Calculated properties

crystal	space group	system	theory	remark	volume per atom [Å^3/atom]	lab value
rhombohedral barium metatitanate	-	-	PBE	-	13	volume 12.84 Å³/atom (diffraction)
Co2RuPd2Si5	P4mm	-	MACE-MPA-0 (machine-learned potential)	doubtful: it relaxed to a cell whose proportions differ from the given one's by over 8%	12	-
W2Mo5	C2/m, no. 12	-1.5% uniaxial strain along [001]	EAM (force field)	-	16	-
Pb2BiTaO6	Amm2, no. 38	+0.5% biaxial strain in the (001) plane	PBEsol	-	17	-